Computed values

## YCoO3 in Pnma
PET-MAD corrected by r2SCAN+U, by classical dynamics at 300 K results
coefficient of linear thermal expansion (CLTE) at 300 K from MD simulations using a DFT-corrected machine-learning potential: 8.8 ×10⁻⁶ K⁻¹

## NpNiGa5 in P4/mmm
r2SCAN results
unsigned volume change on lithium uptake, per atom taken up: 9.1 Å^3

## CoCrO3(PO4) in P21
r2SCAN+U results
formation energy per atom: -1.75 eV/atom

## CeNiIrH2 in P63/mmc
r2SCAN results
remark: the magnetic order is undecided
magnetization M: 0.19 μB/atom

## OsSb2 in Pnnm
PBE results
cell volume per atom: 22.1 Å³ per atom
measured: volume 21.24 Å³/atom (298 K, diffraction)

## SrBiO2Cl in I41/amd
r2SCAN results
cell volume per atom: 20.0 Å³ per atom

## KZnSb in P63/mmc
HSE06 results
calculated E_gap: 1.42 eV

## UPdAsH in P3m1
r2SCAN results
formation energy per atom: -0.73 eV/atom

## Be3MnN4 in Pmn21
PBE results
ρ: 3.46 g/cm³
energy of cohesion: 5.09 eV/atom
density of states at the Fermi energy: 0.32 per eV per atom

## Sr3Al2W2O12 in P-4m2
r2SCAN results
ρ: 6.49 g/cm³
formation energy ΔE_cp relative to the most competing phases: 54 meV per atom
energy of cohesion: 6.29 eV/atom

## NaFe5O8 in R3m
r2SCAN+U results
maximum atomic magnetic moment μ_max: 3.94 Bohr magnetons
magnetic polarization J: 0.76 T
FM stabilisation energy against the most favourable competing order: -183 meV per magnetic atom

## Nb6RhIr in Pm-3
r2SCAN results
cell volume per atom: 17.1 Å³ per atom